Crystal & Space group & Case & Theory & Remark & Result & experiment \\
\hline
(10-11)-oriented NaInSe2 surface & R-3m & - & DFT (r2SCAN) & - & surface energy per unit area 0.4 J/m2 & - \\
claudetite (As2O3) & P21/c & - & hybrid DFT (HSE06) & - & calculated band gap Eg 5.0 eV & band gap 4.0 eV (monoclinic) \\
(011)-oriented MoCd7As16 surface & I222 & - & r2SCAN+rVV10 & - & surface energy per unit area 0.6 J/m2 & - \\
Cu2CdSiTe4 & I-4 & - & hybrid DFT (HSE06) & - & calculated direct band gap 1.40 eV; calculated SOC-corrected band gap 1.15 eV; mass per unit volume 5.68 g/cc; decomposition energy ΔEd (compound minus competing phases) 17 meV/atom & Cu2CdSiTe4 (tetragonal, I-42m): density 5.8811 g/cm³ (calculated from X-ray cell) \\
(001)-oriented Co5ZnGeSi surface & Pmmn & slab: large & DFT (r2SCAN) & - & adsorption energy E_ads of O at the r2SCAN level 0.10 eV & - \\
(100)-oriented Na3TaS4 surface & P-421c & - & DFT (r2SCAN) & - & surface energy per unit area 0.3 J/m2 & - \\
CrB-type MnB & - & - & DFT (r2SCAN) & - & modulus of rigidity 197 GPa; Young modulus 469 GPa & - \\
(011)-oriented TaNb2Re3 surface & Pm & - & DFT (r2SCAN) & - & surface energy per unit area 3.0 J/m2 & - \\
CaSb & P-62m & - & DFT (r2SCAN) & - & atomic volume 33 Å^3/atom & - \\
Hg3Te2F2 & I213 & - & hybrid DFT (HSE06) & - & calculated direct band gap 2.70 eV & - \\
HfZrTiN3 & P3112 & - & DFT (r2SCAN) & - & modulus of rigidity 167 GPa; Young modulus 409 GPa & - \\
KTi5O8 & Cm & - & DFT (r2SCAN) & - & modulus of rigidity 45 GPa; Young modulus 119 GPa & - \\
(0001)-oriented SrLuMgGa2S6F surface & P312 & - & r2SCAN+rVV10 & - & surface energy per unit area 0.6 J/m2 & - \\
Li3YB2N4 & P-3m1 & - & an estimate of Ce³⁺'s light (PBEsol ΔSCF and a learned potential's force constants, scaled to measurement) & - & est. Ce(III) 5d-to-4f transition energy in emission 2.31 eV & - \\
Sr5Cu12SnSi6Se24 & C2 & - & r2SCANh & - & mass per unit volume 5.00 g/cc; decomposition energy ΔEd (compound minus competing phases) 42 meV/atom & - \\
TiV2Au2C2 & R-3m & - & DFT (r2SCAN) & - & E_f -0.6 eV per atom & - \\
Ga3W2Se7 & P-6 & - & vdW-DF-cx & - & net spin moment 0.0 μ_B/atom & - \\
Li2Pt3B & P4332 & - & DFT (r2SCAN) & - & net spin moment 0.0 μ_B/atom & - \\
(001)-oriented Au5Zn surface & C2/m & alternative termination & DFT (r2SCAN) & - & surface energy per unit area 0.8 J/m2 & - \\
Nb7S12F & P31m & - & r2SCAN+rVV10 & - & mass per unit volume 3.98 g/cc; decomposition energy ΔEd (compound minus competing phases) 32 meV/atom; E_coh 5.65 eV per atom; total density of states (TDOS) at EF 0.33 per eV per atom & - \\
Cu3Nb2O8 & P-1 & - & DFT (r2SCAN) & - & net spin moment 0.0 μ_B/atom & - \\
CuTe2I & P21/c & - & DD-r2SCANH with spin-orbit coupling & - & calculated band gap Eg 1.3 eV & optical gap 1.2 eV (single crystal, 298 K, spectral reflectance) \\
W2TeSe3 & P-3m1 & - & G0W0 with spin-orbit coupling & - & calculated band gap Eg 0.7 eV & - \\
RaPbS2 & P21/c & - & DFT (r2SCAN) & - & bulk elastic modulus 25 GPa & - \\
LiLaAg15Ga8Al7Se32 & P2 & - & HSEsol & - & E_f -0.7 eV per atom & - \\
Ba3CaMgSi2N6 & Cc & - & hybrid DFT (HSE06) & - & calculated direct band gap 2.97 eV & - \\
SrLaAlGeN4 & I-4 & site: Sr & PBEsol ΔSCF, scaled to measurement & - & predicted lowest Ce³⁺ 4f → 5d excitation energy 2.19 eV & - \\
KCu2NbSe4 & Ama2 & - & r2SCAN+rVV10 & - & net spin moment 0.0 μ_B/atom & - \\
Cd(OH)Cl & R3m & gap: HSE06, wavelength: 589, thickness: 500 & r2SCAN+rVV10 with independent particles and HSE06's gap, at long wavelengths & - & long-wavelength refractive index (IPA) 1.83; long-wavelength birefringence in the independent-particle approximation 0.014 & - \\
L12 Pt3Pb & - & - & DFT (r2SCAN) & - & modulus of rigidity 47 GPa; Young modulus 129 GPa & - \\
Sc3Fe5Co & P-3m1 & (10-11) surface & DFT (r2SCAN) & - & surface energy per unit area 2.2 J/m2 & - \\
(001)-oriented Ag3SBr surface & Cmcm & - & DFT (r2SCAN) & perhaps lowered by a distortion & surface energy per unit area 0.1 J/m2 & - \\